First-principles data

We ran MACE-MPA-0 (machine-learned potential) on orthorhombic Ta₂Nb₃C₂N₃ (Amm2) (biaxially strained by +3.6% in the (001) plane) and found that its energy relative to the unstrained cell is 54.16 meV/atom and its mean in-plane stress, positive in tension is 20.28 GPa.
When cubic intermetallic TiCo₂Hg (Fm3̄m) is calculated with r2SCAN meta-GGA (remark: doubtful: the run may have ended in a false, metastable or unconverged electronic or spin state), the elastic constant C44 is 83.61 GPa.
We ran DFT (PBEsol) on rhombohedral V₂CO (R3̄m) (biaxially strained by -1.5% in the (0001) plane) and found that its strain normal to the (0001) plane is 1.228 %.
We ran DFT (PBEsol) on cubic iron chromite (Fd3̄m) (uniaxial [110] strain of -1%) and found that its volume is 10.1 Å³/atom. When unstrained FeCr2O4 (Fd-3m) is measured, the volume is 10.50 Å³/atom (diffraction).
When LiBiO3 (R-3c) (+2% biaxial strain in the (0001) plane) is calculated with DFT (PBE), the volume is 12.7 Å³/atom.
We ran DFT-LDA on rhombohedral Zr₂CN (R3̄m) and found that its density is 7.146 g/cm³, its mean distance to the nearest neighbour is 2.294 Å, its lattice constant a is 3.248 Å, its lattice constant c is 15.90 Å and its mean distance from the Zr site to its 6 nearest neighbours is 2.296 Å.
When orthorhombic intermetallic TaTiRu₂Co₂ (Imm2) (biaxially strained by -3% in the (010) plane) is calculated with r2SCAN meta-GGA, the longest distance from Ru to its first shell of neighbours is 2.895 Å and the strain normal to the (010) plane is 3.061 %.
We ran PET-MAD-S 1.6+D3(BJ) (machine-learned potential) on 33R-silicon carbide and found that its volume is 10.2 Å³/atom. Experiment gives SiC (P3m1) a volume of 10.33 Å³/atom (diffraction).
When tetragonal cerium silver antimonide CeAgSb₂ (P4/nmm) is calculated with DFT (PBEsol), the magnetic moment is 0.13 μB/atom. In the lab, CeAgSb2 (P4/nmm) shows a saturation moment per atom of 0.1 μB (tetragonal ZrCuSi2 type, single crystal, 2 K, SQUID magnetometry).
We ran r2SCAN meta-GGA on orthorhombic antimony pentoxide (Cmmm) and found that its density of states at the Fermi level is 0.022 states/eV per atom.
When YNbFe4 (F-43m) is calculated with DFT (PBEsol), the density of states within about 0.2 eV of the Fermi level is 0.845 states/eV per atom, the spin polarisation near the Fermi level is -17.80 % and the largest spin moment on one atom is 1.750 μB.
We ran DFT-LDA on hexagonal Al₂SbCl (P6̄m2) and found that its density of states within about 0.2 eV of the Fermi level is 0.439 states/eV per atom.
When trigonal Al₃PAs₂ (P3m1) is calculated with DFT-LDA, the transverse speed of sound in a polycrystal is 3.586 km/s and the elastic Debye temperature is 426.8 K.
We ran DFT (PBEsol) on hexagonal intermetallic MoPb₂ (P6₄22) (uniaxial [11̄00] strain of -2.25%) and found that its mean transverse strain is 0.653 %.
When tetragonal lithium strontium niobium oxide Li₂SrNb₂O₇ (I4/mmm) ((001) biaxial strain, ε∥ = +2%, ε⊥ = 0) is calculated with DFT (PBE), the energy relative to the unstrained cell is 11.29 meV/atom and the mean in-plane stress, positive in tension is 6.989 GPa.
We ran HSE06@PBE on orthorhombic Li₂CdSiO₄ (C222₁) (uniaxial [001] strain of +1%) and found that its calculated band gap is 4.42 eV.
When B11 ZrAg (biaxially strained by -1% in the (100) plane) is calculated with r2SCAN meta-GGA (remark: without LO-TO splitting), the highest zone-center phonon is 214 cm-1.
When trigonal HfSiC₂ (P3m1) is calculated with DFT (PBEsol), the elastic constant C13 is 109.0 GPa, the elastic constant C33 is 346.8 GPa, the elastic constant C44 is 3.31 GPa and the Poisson's ratio (Hill average) is 0.406.
We ran PBE+D3(BJ) on Cd4S3Se (Cm) (at 2 GPa) and found that its volume is 24.9 Å³/atom.
We ran PBE0+D3(BJ) on cubic scandium indium nitride ScInN₂ (Fd3̄m) and found that its calculated band gap is 3.57 eV.
We ran PBE+D3(BJ) on cubic copper mercury phosphide Cu₃Hg₃P₄ (P4̄3m) and found that its density of states within about 0.2 eV of the Fermi level is 0.651 states/eV per atom.
When Na2Mg2CS (P4mm) (-1.5% biaxial strain in the (001) plane) is calculated with PW91 (remark: doubtful), the hole mass (harmonic mean over directions) is 1.505 m_e.
When orthorhombic potassium silver palladium bromide KAgPdBr₄ (Pmmm) is calculated with DFT (PBE), the calculated band gap is 0.81 eV.
We ran DFT-LDA on cubic silver chloride (F4̄3m) and found that its Poisson's ratio (Hill average) is 0.487, its longitudinal speed of sound in a polycrystal is 3.204 km/s, its transverse speed of sound in a polycrystal is 0.517 km/s and its elastic Debye temperature is 60.89 K. Measurements on AgCl (Fm-3m) find a Debye temperature of 180 K. Measurements on AgCl (rock salt, Fm-3m) find a Poisson's ratio of 0.415 (293 K, Hill average of single-crystal constants, ultrasonic pulse), a longitudinal speed of sound of 3.132 km/s (293 K, Hill average of single-crystal constants, ultrasonic pulse) and a transverse speed of sound of 1.194 km/s (293 K, Hill average of single-crystal constants, ultrasonic pulse).
When TiMoTe4 (P-6m2) (+2.4% biaxial strain in the (0001) plane) is calculated with rVV10, the calculated band gap is 0.00 eV.
We ran PET-MAD-S 1.6+D3(BJ) (machine-learned potential) on M'-yttrium tantalate (P2/c) (biaxially strained by -1% in the (100) plane) and found that its volume is 12.0 Å³/atom. As measured, unstrained YTaO4 (P2/c) has a volume of 12.25 Å³/atom (diffraction).
We ran HSEsol on triclinic strontium chromium nitride Sr₂CrN₃ (P1̄) (at 12 gigapascals) and found that its calculated smallest direct gap is 1.890 eV.
When orthorhombic CsSnClI₂ (Pmmm) (uniaxial [010] strain of -0.5%) is calculated with revPBE, the volume is 46.8 Å³/atom.
When monoclinic niobium diantimonide (C2/m) is calculated with r2SCAN meta-GGA, the volume is 22.9 Å³/atom. In the lab, NbSb2 (C2/m) shows a volume of 22.25 Å³/atom (130 K, diffraction).
We ran PET-OMat-S (machine-learned potential) on rhombohedral Cd₂Mg₃S₄Te (R3m) and found that its bulk modulus is 48 GPa.
We ran DFT (PBE) on InGa2P2Sb (Imm2) (remark: without LO-TO splitting) and found that its highest zone-center phonon is 340 cm-1.
We ran DFT (PBEsol) on cubic magnesium silver chloride MgAg₆Cl₈ (Fm3̄m) and found that its calculated smallest direct gap is 0.985 eV.